First-principles data

Y$_{6}$IrO$_{12}$ (space group R$\bar{3}$) by Boltzmann equation in r2SCAN → share of the lattice thermal conductivity that is tunnelling between modes at 300 K by the Boltzmann equation in r2SCAN 8.11 %, mean width of the phonons, as a share of their frequency, in r2SCAN at 300 K 2.0 %
Ga$_{2}$SbP (space group I$\bar{4}$2d) by Boltzmann equation in r2SCAN → share of the lattice thermal conductivity that is tunnelling between modes at 300 K by the Boltzmann equation in r2SCAN 0.49 %, ratio of the best direction's lattice thermal conductivity to the worst's at 300 K by the Boltzmann equation in r2SCAN 1.12, lattice thermal conductivity in its worst direction at 300 K by the Boltzmann equation in r2SCAN 25.44 W/(m K), mean width of the phonons, as a share of their frequency, at 300 K by the Boltzmann equation in r2SCAN 0.50 %, mean lattice thermal conductivity in r2SCAN at 300 K 27.5 W/(m K)
Ga4SnSb2Se (space group I-42m) by Boltzmann equation in r2SCAN+rVV10 → share of the lattice thermal conductivity that is tunnelling between modes at 300 K by the Boltzmann equation in r2SCAN 0.88 %, ratio of the best direction's lattice thermal conductivity to the worst's at 300 K by the Boltzmann equation in r2SCAN 1.21, lattice thermal conductivity in its worst direction at 300 K by the Boltzmann equation in r2SCAN 9.62 W/(m K), mean width of the phonons, as a share of their frequency, at 300 K by the Boltzmann equation in r2SCAN 0.77 %, mean lattice thermal conductivity at 300 K by the Boltzmann equation in r2SCAN 10.98 W/(m K)
Au$_{3}$NbTe$_{4}$ (space group Fmm2) by Boltzmann equation in r2SCAN+rVV10 → share of the lattice thermal conductivity that is tunnelling between modes at 300 K by the Boltzmann equation in r2SCAN 9.12 %, ratio of the best direction's lattice thermal conductivity to the worst's at 300 K by the Boltzmann equation in r2SCAN 2.06, lattice thermal conductivity in its worst direction at 300 K by the Boltzmann equation in r2SCAN 0.36 W/(m K), mean width of the phonons, as a share of their frequency, at 300 K by the Boltzmann equation in r2SCAN 4.92 %, mean lattice thermal conductivity at 300 K by the Boltzmann equation in r2SCAN 0.59 W/(m K)
La3Cu3Sb4 (space group I-43d) by Boltzmann equation in r2SCAN → share of the lattice thermal conductivity that is tunnelling between modes at 300 K by the Boltzmann equation in r2SCAN 10.65 %, ratio of the best direction's lattice thermal conductivity to the worst's at 300 K by the Boltzmann equation in r2SCAN 1.00, lattice thermal conductivity in its worst direction at 300 K by the Boltzmann equation in r2SCAN 2.65 W/(m K), mean width of the phonons, as a share of their frequency, at 300 K by the Boltzmann equation in r2SCAN 1.07 %, mean lattice thermal conductivity at 300 K by the Boltzmann equation in r2SCAN 2.65 W/(m K) [lab value: thermal conductivity 2.5 W/(m K) (300 K, less the electrons' part)]
GaN (space group P4$_{2}$/mnm) by Boltzmann equation in r2SCAN → share of the lattice thermal conductivity that is tunnelling between modes at 300 K by the Boltzmann equation in r2SCAN 0.11 %, ratio of the best direction's lattice thermal conductivity to the worst's at 300 K by the Boltzmann equation in r2SCAN 1.37, lattice thermal conductivity in its worst direction at 300 K by the Boltzmann equation in r2SCAN 134.07 W/(m K), mean width of the phonons, as a share of their frequency, at 300 K by the Boltzmann equation in r2SCAN 0.55 %, mean lattice thermal conductivity at 300 K by the Boltzmann equation in r2SCAN 150.41 W/(m K), mean lattice thermal conductivity in r2SCAN at 300 K in grains of 20 nm 13.9 W/(m K) [lab value: GaN (phase not stated): thermal conductivity 2.3 W/(cm K), or 230 W/(m K) (single crystal, freestanding bulk, low dislocation density)]
Li$_{2}$Cd$_{3}$Cl$_{8}$ (space group C2/m) by Boltzmann equation in r2SCAN → share of the lattice thermal conductivity that is tunnelling between modes at 300 K by the Boltzmann equation in r2SCAN 14.00 %, ratio of the best direction's lattice thermal conductivity to the worst's at 300 K by the Boltzmann equation in r2SCAN 1.71, lattice thermal conductivity in its worst direction at 300 K by the Boltzmann equation in r2SCAN 1.04 W/(m K), mean width of the phonons, as a share of their frequency, at 300 K by the Boltzmann equation in r2SCAN 5.50 %, mean lattice thermal conductivity in r2SCAN at 300 K 1.5 W/(m K)
MgAl$_{2}$GeN$_{4}$ (space group I$\bar{4}$2m) by Boltzmann equation in r2SCAN → share of the lattice thermal conductivity that is tunnelling between modes at 300 K by the Boltzmann equation in r2SCAN 0.18 %, ratio of the best direction's lattice thermal conductivity to the worst's at 300 K by the Boltzmann equation in r2SCAN 1.04, lattice thermal conductivity in r2SCAN at 300 K in the worst direction 90.0 W/(m K), mean width of the phonons, as a share of their frequency, at 300 K by the Boltzmann equation in r2SCAN 0.25 %, mean lattice thermal conductivity at 300 K by the Boltzmann equation in r2SCAN 92.38 W/(m K)
Li6RbSbO6 (space group R-3m, #166) by Boltzmann equation in r2SCAN → share of the lattice thermal conductivity that is tunnelling between modes at 300 K by the Boltzmann equation in r2SCAN 5.00 %, ratio of the best direction's lattice thermal conductivity to the worst's at 300 K by the Boltzmann equation in r2SCAN 1.07, lattice thermal conductivity in its worst direction at 300 K by the Boltzmann equation in r2SCAN 9.08 W/(m K), mean width of the phonons, as a share of their frequency, in r2SCAN at 300 K 1.4 %, mean lattice thermal conductivity in r2SCAN at 300 K 9.29 W/(m K)
Zn$_{5}$Ga$_{12}$O$_{2}$N$_{14}$ (space group Pm) by Boltzmann equation in r2SCAN → share of the lattice thermal conductivity that is tunnelling between modes at 300 K by the Boltzmann equation in r2SCAN 1.28 %, mean width of the phonons, as a share of their frequency, in r2SCAN at 300 K 0.6 %
MgAl$_{2}$SiAs$_{4}$ (space group Pmc2$_{1}$) by Boltzmann equation in r2SCAN → share of the lattice thermal conductivity that is tunnelling between modes at 300 K by the Boltzmann equation in r2SCAN 0.70 %, ratio of the best direction's lattice thermal conductivity to the worst's at 300 K by the Boltzmann equation in r2SCAN 1.03, lattice thermal conductivity in its worst direction at 300 K by the Boltzmann equation in r2SCAN 23.78 W/(m K), mean width of the phonons, as a share of their frequency, at 300 K by the Boltzmann equation in r2SCAN 0.44 %, mean lattice thermal conductivity in r2SCAN at 300 K 24.2 W/(m K)
La2ZrSe5 (space group Pnma) by Boltzmann equation in r2SCAN+rVV10 → share of the lattice thermal conductivity that is tunnelling between modes at 300 K by the Boltzmann equation in r2SCAN 17.00 %, ratio of the lattice thermal conductivity in r2SCAN with dispersion forces at 300 K in the best direction to that in the worst 1.7, lattice thermal conductivity in r2SCAN with dispersion forces at 300 K in the worst direction 1.17 W/(m K), mean width of the phonons, as a share of their frequency, in r2SCAN with dispersion forces at 300 K 1.5 %, mean lattice thermal conductivity at 300 K by the Boltzmann equation in r2SCAN 1.63 W/(m K)
LiZr$_{2}$RhIrCuSn$_{2}$ (space group P3m1) by Boltzmann equation in r2SCAN+rVV10 → share of the lattice thermal conductivity that is tunnelling between modes at 300 K by the Boltzmann equation in r2SCAN 6.47 %, mean width of the phonons, as a share of their frequency, at 300 K by the Boltzmann equation in r2SCAN 2.35 %
alpha′-Ga$_{2}$S$_{3}$ (space group Cc) by Boltzmann equation in r2SCAN → share of the lattice thermal conductivity that is tunnelling between modes at 300 K by the Boltzmann equation in r2SCAN 1.19 %, ratio of the best direction's lattice thermal conductivity to the worst's at 300 K by the Boltzmann equation in r2SCAN 1.70, lattice thermal conductivity in its worst direction at 300 K by the Boltzmann equation in r2SCAN 6.29 W/(m K), mean width of the phonons, as a share of their frequency, at 300 K by the Boltzmann equation in r2SCAN 1.03 %, mean lattice thermal conductivity in r2SCAN at 300 K 7.9 W/(m K)
rocksalt AlN by Boltzmann equation in r2SCAN+rVV10 → share of the lattice thermal conductivity that is tunnelling between modes at 300 K by the Boltzmann equation in r2SCAN 0.76 %, ratio of the best direction's lattice thermal conductivity to the worst's at 300 K by the Boltzmann equation in r2SCAN 1.00, lattice thermal conductivity in its worst direction at 300 K by the Boltzmann equation in r2SCAN 79.52 W/(m K), mean width of the phonons, as a share of their frequency, at 300 K by the Boltzmann equation in r2SCAN 0.76 %, mean lattice thermal conductivity at 300 K by the Boltzmann equation in r2SCAN 79.52 W/(m K), mean lattice thermal conductivity in r2SCAN with dispersion forces at 300 K in grains of 20 nm 23.3 W/(m K) [lab value: AlN (P63mc): thermal conductivity 180 W/(m K) (substrate ceramic)]
Mn$_{2}$Ga$_{2}$S$_{5}$ (space group P$\bar{3}$m1) by Boltzmann equation in r2SCAN+rVV10 → share of the lattice thermal conductivity that is tunnelling between modes at 300 K by the Boltzmann equation in r2SCAN 3.21 %, mean width of the phonons, as a share of their frequency, in r2SCAN with dispersion forces at 300 K 3.4 %
AuIn$_{3}$Te$_{5}$ (space group C222) by Boltzmann equation in r2SCAN+rVV10 → share of the lattice thermal conductivity that is tunnelling between modes at 300 K by the Boltzmann equation in r2SCAN 30.18 %, ratio of the best direction's lattice thermal conductivity to the worst's at 300 K by the Boltzmann equation in r2SCAN 1.24, lattice thermal conductivity in its worst direction at 300 K by the Boltzmann equation in r2SCAN 0.34 W/(m K), mean width of the phonons, as a share of their frequency, at 300 K by the Boltzmann equation in r2SCAN 5.92 %, mean lattice thermal conductivity in r2SCAN with dispersion forces at 300 K 0.39 W/(m K)
Ru$_{2}$TiGe (space group P6$_{3}$/mmc) by Boltzmann equation in r2SCAN+rVV10 → share of the lattice thermal conductivity that is tunnelling between modes at 300 K by the Boltzmann equation in r2SCAN 10.71 %, mean width of the phonons, as a share of their frequency, at 300 K by the Boltzmann equation in r2SCAN 4.29 %
Cd$_{2}$Ge$_{2}$As$_{3}$P (space group C2) by Boltzmann equation in r2SCAN+rVV10 → share of the lattice thermal conductivity that is tunnelling between modes at 300 K by the Boltzmann equation in r2SCAN 0.87 %, ratio of the best direction's lattice thermal conductivity to the worst's at 300 K by the Boltzmann equation in r2SCAN 1.07, lattice thermal conductivity in its worst direction at 300 K by the Boltzmann equation in r2SCAN 6.85 W/(m K), mean width of the phonons, as a share of their frequency, at 300 K by the Boltzmann equation in r2SCAN 1.20 %, mean lattice thermal conductivity at 300 K by the Boltzmann equation in r2SCAN 7.16 W/(m K)
CrVO$_{2}$(OH)$_{2}$ (space group P2$_{1}$/c) by Boltzmann equation in r2SCAN+rVV10 → share of the lattice thermal conductivity that is tunnelling between modes at 300 K by the Boltzmann equation in r2SCAN 1.19 %, mean width of the phonons, as a share of their frequency, in r2SCAN with dispersion forces at 300 K 0.7 %
In$_{3}$AsSe$_{3}$ (space group Cm) by Boltzmann equation in r2SCAN+rVV10 → share of the lattice thermal conductivity that is tunnelling between modes at 300 K by the Boltzmann equation in r2SCAN 2.99 %, ratio of the best direction's lattice thermal conductivity to the worst's at 300 K by the Boltzmann equation in r2SCAN 2.35, lattice thermal conductivity in its worst direction at 300 K by the Boltzmann equation in r2SCAN 1.47 W/(m K), mean width of the phonons, as a share of their frequency, at 300 K by the Boltzmann equation in r2SCAN 1.90 %, mean lattice thermal conductivity at 300 K by the Boltzmann equation in r2SCAN 2.32 W/(m K)
C (space group Immm) by Boltzmann equation in r2SCAN+rVV10 → share of the lattice thermal conductivity that is tunnelling between modes at 300 K by the Boltzmann equation in r2SCAN 0.20 %, mean width of the phonons, as a share of their frequency, at 300 K by the Boltzmann equation in r2SCAN 0.13 %, mean lattice thermal conductivity in r2SCAN with dispersion forces at 300 K 88.0 W/(m K) [lab value: C (diamond, Fd-3m): thermal conductivity 2000 W/(m K)]
Sn$_{4}$WO$_{11}$ (space group P2$_{1}$/c) by Boltzmann equation in r2SCAN → share of the lattice thermal conductivity that is tunnelling between modes at 300 K by the Boltzmann equation in r2SCAN 4.86 %, mean width of the phonons, as a share of their frequency, at 300 K by the Boltzmann equation in r2SCAN 0.88 %
Cs$_{4}$ZnGa$_{2}$SnTe$_{8}$ (space group Cc) by Boltzmann equation in r2SCAN → share of the lattice thermal conductivity that is tunnelling between modes at 300 K by the Boltzmann equation in r2SCAN 43.96 %, ratio of the best direction's lattice thermal conductivity to the worst's at 300 K by the Boltzmann equation in r2SCAN 1.82, lattice thermal conductivity in its worst direction at 300 K by the Boltzmann equation in r2SCAN 0.17 W/(m K), mean width of the phonons, as a share of their frequency, at 300 K by the Boltzmann equation in r2SCAN 6.09 %, mean lattice thermal conductivity in r2SCAN at 300 K 0.26 W/(m K)